DFT results

Within r2SCAN, rhombohedral TiGaF6 (titanium gallium fluoride) (R-3, No. 148) is found to have a cell volume per atom of 12.4 Å³/atom. Within PET-OMAD-S (machine-learned potential), trigonal PbZn7O8 (lead zinc oxide) (P3m1, No. 156) (+3% isotropic strain within the (0001) plane) is found to have a cell volume per atom of 13.1 Å³/atom. Mn2Pt3Zn (P-3m1) was studied in PBEsol (remark: not the ground state), where its cell volume per atom equals 14.3 Å³/atom. Within SevenNet-l3i5 (machine-learned potential), orthorhombic Li2CdSiS2Se2 (Fmm2, No. 42) is found to have a cell volume per atom of 22.9 Å³/atom. tetragonal CaRuCuSi2 (calcium ruthenium copper silicide) (I-4m2, No. 119) (-1% isotropic strain within the (001) plane) was studied in r2SCAN, where its cell volume per atom equals 16.2 Å³/atom. Within PET-OMAD-S+D3(BJ) (machine-learned potential), monoclinic C6H4N2O4 (P21/c, No. 14) is found to have a cell volume per atom of 10.1 Å³/atom. Experimentally, it has a volume of 10.37 Å³/atom (90 K, diffraction). Within r2SCAN, hexagonal Hf4C2AsS (P-6m2, No. 187) (+1% [0001] uniaxial strain) is found to have a cell volume per atom of 15.3 Å³/atom. IrPtNi4Al6 (I4mm) was studied in HSEsol, where its cell volume per atom equals 12.3 Å³/atom. Within PBEsol, orthorhombic Bi2TeO6 (Aea2, No. 41) (+0.75% isotropic strain within the (001) plane) is found to have a cell volume per atom of 13.7 Å³/atom. Within r²SCAN+D3(BJ), monoclinic Se (C2/c, No. 15) (remark: doubtful: it relaxed to a cell whose proportions differ from the given one's by over 8%) is found to have a cell volume per atom of 30.0 Å³/atom. In the lab, Se (P21/c) shows a volume of 28.47 Å³/atom (173 K, diffraction). Cs3In3P2 (R-3m) was studied in SevenNet-0 (machine-learned potential) (remark: doubtful: it relaxed to a cell whose proportions differ from the given one's by over 8%), where its cell volume per atom equals 36.1 Å³/atom. Within r2SCAN, triclinic Pt10SeS7 (P1, No. 1) is found to have a cell volume per atom of 17.1 Å³/atom. Within HISS, Si (Ia-3) is found to have a cell volume per atom of 18.1 Å³/atom. Measurements on it find a volume of 18.26 Å³/atom (diffraction). tetragonal Ba2Lu2O5 (barium lutetium oxide) (P4/mmm, No. 123) was studied in r2SCAN, where its cell volume per atom equals 17.2 Å³/atom. Within PET-OMat-S (machine-learned potential), L21 Ni2VAl is found to have a cell volume per atom of 12.1 Å³/atom. Mn3Pt7 (C2/m) (spins alternating (010) planes) was studied in r2SCAN, where its cell volume per atom equals 15.0 Å³/atom. Within r²SCAN+D3(BJ), monoclinic C10H4N4S4 (P21/c, No. 14) (P = 4 GPa) is found to have a cell volume per atom of 10.9 Å³/atom. Measurements on C10H4N4S4 (P21/c) at ambient pressure find a volume of 13.06 Å³/atom (291 K, diffraction). Within PBEsol, monoclinic Hf2CN (C2/m, No. 12) (P = 1.5 GPa) is found to have a cell volume per atom of 11.7 Å³/atom. Within PBEsol, trigonal Mg2CdZnO4 (magnesium cadmium zinc oxide) (P3m1, No. 156) (-1.2% isotropic strain within the (0001) plane) is found to have a cell volume per atom of 12.8 Å³/atom. Within HISS, Eu2MgZnAl6 (C222) (+3% biaxial strain in the (100) plane) is found to have a cell volume per atom of 23.0 Å³/atom. kesterite-type Cu2ZnSnS4 (P = 16 GPa) was studied in r2SCAN, where its cell volume per atom equals 17.1 Å³/atom. In the lab, Cu2ZnSnS4 (I-4) at ambient pressure shows a volume of 20.02 Å³/atom (293 K, diffraction). tetragonal Ta2Pb intermetallic (I4/mmm, No. 139) was studied in MS-B86bl, where its cell volume per atom equals 19.6 Å³/atom. Within r2SCAN, orthorhombic Mn2Fe2Pt3 intermetallic (Imm2, No. 44) (remark: doubtful: it relaxed to a cell whose proportions differ from the given one's by over 8%) is found to have a cell volume per atom of 14.4 Å³/atom. Within rev-vdW-DF2, monoclinic TaWMoS6 (tantalum tungsten molybdenum sulfide) (Cm, No. 8) (+1% isotropic strain within the (001) plane) is found to have a cell volume per atom of 18.5 Å³/atom. Within MACE-MPA-0 (machine-learned potential), Sr3Cr2O8 (R-3m) (+0.75% uniaxial strain along [0001]) is found to have a cell volume per atom of 14.5 Å³/atom. Experiment gives unstrained Sr3Cr2O8 (R-3m) a volume of 13.89 Å³/atom (diffraction). orthorhombic Pt2Al intermetallic (Pnma, No. 62) (+1.2% isotropic strain within the (010) plane) was studied in PET-MAD-S 1.6 (machine-learned potential), where its cell volume per atom equals 14.8 Å³/atom. Within PET-MAD-S 1.6 (machine-learned potential), trigonal CsCaBiBr6 (cesium calcium bismuth bromide) (P-31c, No. 163) is found to have a cell volume per atom of 43.4 Å³/atom. cubic Au6BBi2 (Fm-3m, No. 225) was studied in LAK, where its cell volume per atom equals 20.8 Å³/atom. orthorhombic perovskite CaZrO3 (+2.4% isotropic strain within the (010) plane) was studied in SevenNet-l3i5+D3(BJ) (machine-learned potential), where its cell volume per atom equals 13.5 Å³/atom. Measurements on unstrained CaZrO3 (Pnma) find a volume of 12.87 Å³/atom (diffraction). monoclinic C7H11NO4 (P21, No. 4) was studied in r²SCAN+D3(BJ), where its cell volume per atom equals 7.8 Å³/atom. As measured, it has a volume of 8.09 Å³/atom (100 K, diffraction). tetragonal GeS2 (I-42d, No. 122) (+2% isotropic strain within the (100) plane) was studied in PBEsol, where its cell volume per atom equals 24.0 Å³/atom. In experiments on unstrained GeS2 (I-42d), the volume is 22.88 Å³/atom (diffraction). monoclinic Ti2WAl2 intermetallic (C2/m, No. 12) was studied in EAM (force field) (remark: doubtful: it relaxed to a cell whose proportions differ from the given one's by over 8%), where its cell volume per atom equals 17.7 Å³/atom.